Computed values

Formula; Space group; Functional; Cell volume per atom [Å3/atom]; observed
Mo6ReTc; P4/mmm; r2SCAN; 15.4; -
Cu4SrAs2; R-3m; r2SCAN; 16.8; volume 17.08 Å³/atom (diffraction)
Tl2Ca2O3; R-3m; HSE06; 18.2; -
SnCs2As2; Ibam; r2SCAN; 40.5; volume 39.40 Å³/atom (diffraction)
CaZnPH; P63mc; r2SCAN; 16.6; -
C49 HfSi2; Cmcm; r²SCAN+rVV10; 16.1; volume 16.23 Å³/atom (diffraction)
Nb2BiTbO8; C2; r2SCAN; 12.8; -
NbAlBa2O6; P-3m1; r2SCAN; 13.1; -